First-principles data

According to PBE, a two-dimensional crystal of Br4CoNi (ε_biax = +0.75% in plane) has a max. atomic spin moment m_s of 2.416 Bohr magnetons, an energy relative to the unstrained structure of 0.667 meV atom⁻¹ and an avg. in-plane σ_2D (tension > 0) of 0.390 N/m.

At the PBE level, B6Cr12Ni8V3 (#225) shows a max. atomic spin moment m_s of 0.010 Bohr magnetons.

According to PBEsol, Co6Ge5NiZr (#187) has a max. atomic spin moment m_s of 0.226 Bohr magnetons.

At the PBE level, Fe3In3SnZr2 (#193) shows a max. atomic spin moment m_s of 2.390 Bohr magnetons.

Experiment gives Hf2Nd2O7 (Fd-3m) an ordered moment of 0.62 μB (pyrochlore, powder, for Nd, 0.1 K, neutron diffraction). According to LDA+U, Hf2Nd2O7 (#227) has a max. atomic spin moment m_s of 2.851 Bohr magnetons.

At the r²SCAN level, MnO6Ru2 (#166) shows a max. atomic spin moment m_s of 4.580 Bohr magnetons.

At the PBEsol level, BaSrFeBiO6 (F-43m) shows a max. atomic spin moment m_s of 2.469 Bohr magnetons.

According to PBE, Ge3MnS2Se2 (#44) ((001) in-plane biaxial strain of -3%) has a max. atomic spin moment m_s of 4.278 Bohr magnetons, an energy relative to the unstrained structure of 20.70 meV atom⁻¹ and an avg. in-plane stress (+ = tension) of -5.555 GPa.

According to rev-vdW-DF2, FeSe2Zn (#115) (+2% strain applied along the [001] axis) has a max. atomic spin moment m_s of 2.833 Bohr magnetons, an energy relative to the unstrained structure of 0.527 meV atom⁻¹ and a uniaxial stress (tension positive) of 0.415 GPa.

At the r²SCAN level, Nb4Ni2O13Rb2 (#12) shows a max. atomic spin moment m_s of 1.690 Bohr magnetons.

At the PBE level, CuFeO6Sn2 (#146) shows a max. atomic spin moment m_s of 3.674 Bohr magnetons.

According to optB86b-vdW, Cs2MoNaF6 (Fm-3m) (+2.4% biaxial strain in the (111) plane) has a max. atomic spin moment m_s of 2.600 Bohr magnetons.

At the PBEsol level, Cr4S3Se3 (#146) (+1.6% axial strain along [0001] at fixed cross-section) shows a max. atomic spin moment m_s of 2.609 Bohr magnetons, an energy relative to the unstrained structure of 1.152 meV atom⁻¹ and a uniaxial stress (tension positive) of 1.507 GPa.

According to r2SCAN+rVV10, AsAuMn (#129) (remark: not the ground state) has a max. atomic spin moment m_s of 3.976 Bohr magnetons.

According to r²SCAN, FeNaO4Ti (#62) has a max. atomic spin moment m_s of 4.100 Bohr magnetons.

In experiments on unstrained CrF2 (distorted rutile, P21/c), the ordered moment is 3.96 μB (for Cr). According to PBEsol, CrF2 (P21/c) (+0.75% uniaxial strain along [100]) has a max. atomic spin moment m_s of 3.462 Bohr magnetons, an energy relative to the unstrained structure of 0.021 meV atom⁻¹ and a uniaxial stress (tension positive) of 0.271 GPa.

At the PBE level, Co2Ge2Sc3Si (#63) shows a max. atomic spin moment m_s of 0.000 Bohr magnetons.

At the PBE+U level, Ti2CrMnO6 (P1) shows a max. atomic spin moment m_s of 4.570 Bohr magnetons.

At the PBE level, Ca11Zn4Fe2As12 (C2/m) shows a max. atomic spin moment m_s of 2.760 Bohr magnetons.

When NiAs2O6 (P-31m) is measured, the ordered moment is 2.11 μB (for Ni, neutron powder diffraction). At the LDA level, NiAs2O6 (P-31m) shows a max. atomic spin moment m_s of 1.602 Bohr magnetons.

At the HSE06 level, TiNbO4 (I-4m2) (+1.6% uniaxial strain along [110]) shows a max. atomic spin moment m_s of 0.614 Bohr magnetons.

According to PBE, AuCrS2 (#160) has a max. atomic spin moment m_s of 2.862 Bohr magnetons.

At the r²SCAN level, CdMn3O6 (#65) shows a max. atomic spin moment m_s of 3.390 Bohr magnetons.

At the LDA+U level, CdI2-type CoO2 shows a max. atomic spin moment m_s of 1.076 Bohr magnetons.